{"formula": "Sr₂PbTi₃O₉", "sg": "P4/mmm, #123", "xc": "r²SCAN", "electron band mass [m0]": 0.66}
{"formula": "rock-salt HfN", "sg": "Fm-3m", "xc": "r2SCAN+SOC", "elastic constant C44 [GPa]": 125.4, "Poisson's ratio (Voigt–Reuss–Hill average)": 0.256, "aggregate compressional wave velocity V_P [km s⁻¹]": 6.040, "polycrystalline shear wave velocity [km s⁻¹]": 3.458, "θ_D^el [K]": 505.7, "experimental value": "C44 = 150 GPa (295 K, neutron scattering), Poisson's ratio = 0.28 (sound velocity), Debye temperature = 421 K (B1, calorimetric, computed per mole of metal atoms only, low-temperature specific heat)"}
{"formula": "AlNbO₄", "sg": "Pnc2, #30", "case": "-2.25% equibiaxial strain in (100), other strain components zero", "xc": "GGA-PBEsol", "mean NN distance [angstrom]": 1.858, "shortest Al–X distance (X in the first shell) [angstrom]": 1.822, "maximum first-shell Al–neighbour separation r_max [angstrom]": 1.971}
{"formula": "Hf2Zr2C3N", "sg": "R-3m", "case": "-1.2% biaxial strain in the (0001) plane", "xc": "LAK", "mean density of states in a window of roughly ±0.2 eV centred on E_F [states/eV per atom]": 0.140}
{"formula": "InY₂AlN₄", "sg": "P3m1, #156", "case": "(0001) in-plane biaxial strain of -0.5%", "xc": "GGA-PBEsol", "calculated minimum direct band gap [eV]": 1.156}
{"formula": "Ta₃NbC₄", "sg": "Pm3̄m, #221", "xc": "rev-vdW-DF2", "volume [Å³/atom]": 11.1}
{"formula": "ZnSnO2", "sg": "Pm", "xc": "PBE+D3(BJ)", "θ_D^el [K]": 231.5}
{"formula": "Mn3PtCu2Sb3", "sg": "P3m1", "xc": "GGA-PBE", "mean density of states in a window of roughly ±0.2 eV centred on E_F [states/eV per atom]": 0.392, "degree of spin polarisation around E_F [%]": -11.38, "largest single-site spin moment (m_max) [μB]": 3.871}